formula, space group, functional, result, measured
Ba₂GdInSe₅, Cmc2₁, vdW-DF-cx, spin moment per Gd atom 6.89 Bohr magnetons, -
GdSi, Pnma, r2SCAN+D3, spin moment per Gd atom 7.20 Bohr magnetons, -
GdIr₂, Fd3̄m, LAK, spin moment per Gd atom 7.14 Bohr magnetons, -
CsGdZnTe3, Cmcm, r2SCANh, spin moment per Gd atom 7.05 Bohr magnetons, -
C15 GdFe₂, -, PBE0, spin moment per Gd atom 7.79 Bohr magnetons; spin moment per Fe atom 2.99 Bohr magnetons, -
GdPt, Pnma, r2SCAN+D3, spin moment per Gd atom 7.08 Bohr magnetons, -
Ba3Gd2P4S16, Pbcn, HSE06, spin moment per Gd atom 7.00 Bohr magnetons, -
Gd(NO₃)(OH)₂, P2₁, vdW-DF2, spin moment per Gd atom 6.85 Bohr magnetons, -
GdNi, Cmcm, PBE, spin moment per Gd atom 6.97 Bohr magnetons; spin moment per Ni atom 0.03 Bohr magnetons, "ordered moment = 0.12 μB (for Ni, roughly, spin and orbital parts together, opposite to the Gd moments, at 25 K, by x-ray magnetic circular dichroism, on a polycrystal)"
GdPt2, Fd-3m, optB88-vdW, spin moment per Gd atom 6.92 Bohr magnetons, -
Gd₅Si₃, P6₃/mcm, BLYP, spin moment per Gd atom 7.06 Bohr magnetons, -
NaCl-type GdAs, -, rVV10, spin moment per Gd atom 6.94 Bohr magnetons, -
GdC₂, I4/mmm, r2SCAN0, spin moment per Gd atom 7.00 Bohr magnetons, -
huntite-type GdFe₃(BO₃)₄, -, PBE0, spin moment per Gd atom 6.91 Bohr magnetons; spin moment per Fe atom 4.07 Bohr magnetons, -
GdCd₄O(BO₃)₃, Cm, B3LYP, spin moment per Gd atom 6.85 Bohr magnetons, -